First-principles data

compound  symmetry  case  method  remark  result  expt.
orthorhombic Hf<sub>2</sub>N<sub>2</sub>Te  Immm  (001) facet  DFT (r2SCAN)  may be polar  γ<sub>surf</sub> 1.45 J m-2  -
Pt5Ga3  Pmma  (011) surface  DFT (r2SCAN)  -  γ<sub>surf</sub> 1.37 J m-2  -
trigonal TiRu<sub>3</sub>Al<sub>2</sub>  P-3m1  -  revTPSS  -  mean atomic volume 13.6 A^3/atom  -
hexagonal Fe<sub>3</sub>Sn<sub>2</sub>Ge  P6/mmm  -  DFT (PBEsol)  -  maximum local magnetic moment 1.49 Bohr magnetons; spontaneous magnetization 0.00 T; absolute spin polarisation at the Fermi level 0.00 %; E(lowest non-FM order) − E(FM) -10 meV per magnetic atom  -
AlNbSe2I5  C2/m  -  r2SCAN+rVV10  -  decomposition energy (negative if stable) 15 meV atom⁻¹  -
TaIBr3  C2/m  (001) surface, against: TiO2  HSE06, as a correction to r2SCAN+rVV10  -  IP_HSE06 6.51 eV; HSE06 electron affinity 4.71 eV  -
alpha-PdBi<sub>2</sub>  C2/m  -  DFT (r2SCAN)  -  mean atomic volume 25.7 A^3/atom  volume = 24.95 Å³/atom (diffraction)
Rb3Ga6Ge7As4  F-43m  -  hybrid DFT (HSE06)  -  calculated band gap 0.00 eV  -
tetragonal Ti<sub>2</sub>AgCd  P4mm  -  DFT (r2SCAN)  -  K<sub>0</sub> 106 GPa  -
tetragonal Fe<sub>3</sub>Pd  P4/nmm  -  DFT (r2SCAN)  -  modulus of elasticity in shear 59 GPa; modulus of elasticity 158 GPa  -
orthorhombic Fe<sub>5</sub>Pd  Cmmm  -  DFT (r2SCAN)  -  density 8.52 g/cm3; decomposition energy (negative if stable) 29 meV atom⁻¹; cohesive energy (E<sub>coh</sub>) 4.59 eV per atom; density of states at the Fermi level 0.58 per eV per atom  -
orthorhombic Zn<sub>2</sub>Be<sub>3</sub>Te<sub>5</sub>  Cmc2<sub>1</sub>  -  DFT (r2SCAN)  -  density 5.29 g/cm3; decomposition energy (negative if stable) 27 meV atom⁻¹; cohesive energy (E<sub>coh</sub>) 3.05 eV per atom  -
monoclinic CrGeO<sub>5</sub>  Pc  -  r2SCAN+rVV10  -  density 4.87 g/cm3; decomposition energy (negative if stable) 115 meV atom⁻¹; cohesive energy (E<sub>coh</sub>) 4.82 eV per atom  -
Bi24V2O41  C2  -  DFT (r2SCAN)  -  calculated band gap 2.24 eV  -
hexagonal WPN  P6<sub>3</sub>mc  -  hybrid DFT (HSE06)  -  mean atomic volume 12.2 A^3/atom  -
Li5W3O11(OH)  P-1  -  hybrid DFT (HSE06)  -  calculated band gap 6.06 eV  -
triclinic Cs<sub>6</sub>Tl<sub>2</sub>YTe<sub>4</sub>F<sub>23</sub>  P-1  -  r2SCAN+rVV10  -  modulus of elasticity in shear 6 GPa; modulus of elasticity 17 GPa  -
BaSn3  P63/mmc  -  DFT (r2SCAN)  -  E<sub>f</sub> -0.48 eV per atom  formation enthalpy = -46.5 kcal/mol (298 K)
SD-Li<sub>2</sub>PO<sub>2</sub>N  -  -  DFT (r2SCAN)  -  K<sub>0</sub> 95 GPa  -
cubic Sc<sub>3</sub>InO<sub>6</sub>  Ia-3  -  hybrid DFT (HSE06)  -  E<sub>f</sub> -3.19 eV per atom  -
Cr3Ti2WO16  P21/m  -  r2SCAN+rVV10  -  density 3.90 g/cm3; decomposition energy (negative if stable) 25 meV atom⁻¹; cohesive energy (E<sub>coh</sub>) 5.66 eV per atom  -
trigonal CuGe<sub>10</sub>MoTe<sub>8</sub>Se<sub>4</sub>  P3m1  -  r2SCAN+rVV10  -  calculated band gap 0.39 eV  -
monoclinic Hg<sub>5</sub>Cd<sub>12</sub>GeSe<sub>6</sub>S<sub>12</sub>  Cm  no spin  r2SCAN+rVV10  -  E<sub>f</sub> -0.56 eV per atom  -
Li2MgSiTe4  I-42m  -  r2SCAN+rVV10  -  E<sub>f</sub> -0.72 eV per atom  -
Pd5Ge3  C2/c  (33-1) surface  DFT (r2SCAN)  -  γ<sub>surf</sub> 1.06 J m-2  -
Sr11CaGdBi11Cu12S36  Pm  -  DFT (r2SCAN)  -  mean atomic volume 22.6 A^3/atom  -
orthorhombic Pd<sub>3</sub>As<sub>2</sub>  Ibam  -  DFT (r2SCAN)  -  net magnetic moment μ 0.00 μB/atom  -
rhombohedral ordered PdGa<sub>0.25</sub>Al<sub>0.75</sub>  R3  -  DFT (r2SCAN)  -  E<sub>f</sub> -0.86 eV per atom  -
MgHgTe2  I-42d  -  QSGW with the vertex  -  E<sub>g</sub> (QSGW with vertex corrections) 2.01 eV; minimum direct band gap from QSGW with vertex corrections 2.01 eV  -
tetragonal ZrW<sub>4</sub>Cu  P4/nmm  -  DFT (r2SCAN)  -  mean atomic volume 16.2 A^3/atom  -
tetragonal ordered InSb<sub>0.5</sub>As<sub>0.5</sub>  P4<sub>1</sub>2<sub>1</sub>2  (201) facet  r2SCAN+rVV10  -  γ<sub>surf</sub> 0.47 J m-2  -
hexagonal BaO  P6<sub>3</sub>/mmc  -  r2SCAN+rVV10  -  K<sub>0</sub> 63 GPa  BaO (Fm-3m): bulk modulus = 75.4 GPa